First-principles data

Mn2CuTe4 (No. 227)
functional: r2SCAN
D_calc: 6.29 g/cm³
formation energy ΔEcp relative to the most competing phases: -9 meV/atom
atomization energy per atom: 3.16 eV per atom
total DOS at the Fermi energy: 0.40 per eV per atom

CdTlCl3(011) slab (No. 62)
functional: r2SCAN+rVV10
surface energy σ: 0.38 J m-2

NaKSe(001) slab (No. 62)
functional: r2SCAN+rVV10
surface energy σ: 0.45 J m-2

Cu31Ba16TlO32(001) slab (No. 12)
functional: r2SCAN
remark: may be polar
surface energy σ: 0.76 J m-2

AlCaSr2O4F (No. 46)
functional: r2SCAN
high-frequency dielectric constant ε∞ (r2SCAN): 3.21

TiIrSn (F-43m), (311) surface
functional: r2SCAN
surface energy σ: 1.54 J m-2

fergusonite NbHoO4(010) slab
functional: r2SCAN
remark: 4f levels left out
ionization potential: 7.82 eV

Pd2SbTe (No. 187)
functional: r2SCAN
E_f: -0.40 eV per atom

AuPtTi6(100) slab (No. 200)
functional: r2SCAN
r2SCAN molecular adsorption energy of H2: -0.43 eV

MgAgF3 (No. 62)
functional: r2SCAN+rVV10
D_calc: 5.38 g/cm³
formation energy ΔEcp relative to the most competing phases: -12 meV/atom
atomization energy per atom: 4.33 eV per atom

AlLa2Ge (No. 38)
functional: r2SCAN
average vacancy-set energy: 1.94 eV

HfCuRbS3 (No. 63)
functional: an optimally tuned hybrid with spin-orbit coupling
computed VBM–CBM gap: 2.10 eV
measured: band gap = 1.7 eV (powder, diffuse reflectance)

Pd15ReLa16Sb32(112) slab (No. 121)
functional: r2SCAN+rVV10
surface energy σ: 0.94 J m-2

Ca2NBr (No. 166)
functional: r2SCAN
G: 40 GPa
elastic modulus: 99 GPa

CuMg6Li (No. 139)
functional: r2SCAN
magnetic moment per atom: 0.00 μB per atom

CdBaGeTe4 (No. 40)
functional: HSE06
computed VBM–CBM gap: 1.29 eV

ZnRu5Si4 (No. 123)
functional: r2SCAN
elongation of the Wulff shape: 1
flatness of the Wulff polyhedron: 1.064
Wulff-averaged surface energy: 2.04 J m-2
nanoparticle formation energy (size 5 nm): -0.368 eV per atom
sphericity (Wulff construction): 0.93

Er2OS2 (No. 14)
functional: HSE06
remark: 4f levels left out
computed minimum vertical gap between the valence and conduction bands: 3.73 eV
bandgap calculated with spin–orbit coupling (SOC): 3.61 eV

Ti5Ni2Zn4 (Pbam)
functional: r2SCAN
cell volume per atom: 14.5 Å³/atom

ScCsS2 (No. 166)
functional: r2SCAN+rVV10
G: 33 GPa
elastic modulus: 82 GPa

LaSb2 (No. 64)
functional: r2SCAN+rVV10
cell volume per atom: 30.7 Å³/atom

cubic CdF2, NM calculation
functional: r2SCAN+rVV10
D_calc: 6.47 g/cm³
atomization energy per atom: 3.56 eV per atom
measured: CdF2 (Fm-3m): density = 6.39 g/cm³, cohesive energy = 3.32 eV per atom (heats of formation)

geikielite (MgTiO3) (R-3)
functional: a search for surface states (r2SCAN)
remark: may differ on a face or cut of like energy
computed in-gap extent of unoccupied surface states below the bulk CBM: 0.00 eV
computed intrusion of filled surface bands into the bulk gap: 0.44 eV
computed combined extension of occupied and unoccupied surface states into the gap: 0.44 eV

Cu3Nb (No. 59)
functional: r2SCAN
E_f: 0.08 eV per atom